Simulation summary

cubic perovskite barium ruthenate by DFT-LDA (remark: doubtful) → total magnetic moment per atom 0.17 μB/atom [lab value: saturation moment per atom 0.16 μB (3C cubic perovskite)]
trigonal Al4CuAg2Ir (space group P3m1), uniaxial [11-20] strain of +0.8% by DFT (r2SCAN) → softest optical mode frequency at q = 0 (negative if unstable) 40.89 cm-1
triclinic GaAlIn2Se6 (space group P1) by HSEsol → largest normal-mode wavenumber at the simulation cell's Brillouin-zone center 412.1 cm-1, ΔE_mix vs. Cc InAlSe3 and Cc InGaSe3 0.385 meV atom⁻¹
MoSi2-type AlCr2 by DFT (r2SCAN) → mean density of states in a window of roughly ±0.2 eV centred on EF 0.786 states/eV per atom, Fermi velocity averaged over the Fermi surface 2.993 10⁵ m/s